Simulation summary

## C12H24MnN10O10 (space group P-1)
r2SCAN+rVV10 results
manganese electric field gradient (V_zz): 2.54 ×10²¹ V/m²
EFG asymmetry parameter η at the Mn site: 0.88
unsigned quadrupole coupling constant (QCC) of Mn: 20.2 MHz
frequency of the uppermost Mn NQR line: 5.46 MHz

## C₁₂H₁₀CuN₄O₁₁ (space group P1̄, no. 2)
r2SCAN+rVV10 results
mean Bader basin volume V_Bader of Cu: 10.4 Å3
mean Bader basin volume V_Bader of C: 9.2 Å3
mean Bader basin volume V_Bader of O: 15.7 Å3
mean Bader basin volume V_Bader of N: 9.3 Å3
mean Bader basin volume V_Bader of H: 3.8 Å3

## Li4P2O7 (space group C2/c)
r²SCAN results
average net Bader charge per Li atom: 0.91 e
average net Bader charge per P atom: 3.88 e
average net Bader charge per O atom: -1.63 e

## C8H8Cl4N4Pt (space group Cmce)
r2SCAN+rVV10 shifted to the HSE06 gap results
long-wavelength refractive index: 1.94
electronic dielectric constant: 3.77
refractive index at 589 nm: 2.01
optical anisotropy Δn in the long-wavelength limit: 0.203
birefringence (λ = 589 nm): 0.222
V_d: 18

## Cs₂O₂ (space group Immm, no. 71)
r2SCAN+rVV10 results
cesium electric field gradient (V_zz): 1.36 ×10²¹ V/m²
EFG asymmetry parameter η at the Cs site: 0.21
unsigned quadrupole coupling constant (QCC) of Cs: 0.113 MHz
frequency of the uppermost Cs NQR line: 0.024 MHz
oxygen electric field gradient (V_zz): 29.1 ×10²¹ V/m²
EFG asymmetry parameter η at the O site: 0.06

## CaYb(CN₂)Cl₂ (space group Cm, no. 8)
r²SCAN results
mean Bader basin volume V_Bader of Ca: 13.0 Å3
mean Bader basin volume V_Bader of Yb: 15.9 Å3
mean Bader basin volume V_Bader of C: 6.0 Å3
mean Bader basin volume V_Bader of N: 16.7 Å3
mean Bader basin volume V_Bader of Cl: 29.3 Å3

## Ba2MgPt3Sb4 (space group P-4m2)
r2SCAN+rVV10 results
average net Bader charge per Ba atom: 1.29 e
average net Bader charge per Mg atom: 1.56 e
average net Bader charge per Pt atom: -1.11 e
average net Bader charge per Sb atom: -0.20 e

## KCr₃Se₃ (space group P6₃/m, no. 176)
r²SCAN results
electron effective mass: 1.10 m₀

## manganese cordierite Mn₂Al₄Si₅O₁₈
HSE results
maximum absolute local magnetic moment on Mn (atomic-sphere integration): 4.32 μB

## AgCoPdO₄ (space group Imma, no. 74)
r2SCAN+U results
O 2p electron count per atom (filled states): 4.9
centroid of the occupied O 2p PDOS (E_VBM = 0): -4.20 eV

## Gd₂HgPb₃ (space group Cmmm, no. 65)
r²SCAN results
atomic volume: 27.6 Å³ per atom

## Pd₇In₅ (space group C2/m, no. 12)
r²SCAN results
reflectivity for light of wavelength 450 nm: 45 %
reflectivity for light of wavelength 550 nm: 56 %
reflectivity for light of wavelength 633 nm: 63 %
reflectivity for light of wavelength 650 nm: 66 %

## SrRuO3 (space group C2221)
r²SCAN results
highest spin moment in any atom-centred sphere: 0.87 μB
average spin splitting within 1 eV below the valence band maximum: 0.013 eV
average spin splitting within 1 eV above the conduction band minimum: 0.003 eV
energy of the lowest competing magnetic order relative to the lowest altermagnetic order: 24 meV per magnetic atom
measured: SrRuO3 (Pnma): ordered moment 1.4 μB (for Ru, neutron powder diffraction)

## Gd₇YO₁₂ (space group I2₁2₁2₁, no. 24)
r²SCAN results
G: 59.6 GPa
Young's modulus E: 157 GPa
Poisson's ratio σ: 0.32
ρ: 7.33 g/cm^3
modulus of hydrostatic compression: 143 GPa
universal elastic anisotropy (A_U): 0.12

## MgAg₆Sn₂ (space group P4₂/mnm, no. 136)
r²SCAN results
ħω_p: 5.53 eV
root-mean-square Fermi velocity: 9.01 ×10⁵ m/s
ρλ: 15.0 ×10⁻¹⁶ Ω m²
minimum plasma frequency: 5.44 eV
maximum plasma frequency: 5.70 eV
resistivity × MFP along the best axis: 14.6 ×10⁻¹⁶ Ω m²

## MnTaO₄ (space group P2/c, no. 13)
r2SCAN+U results
Mn–O nearest-neighbor distance: 1.89 Å
Ta–O nearest-neighbor distance: 1.93 Å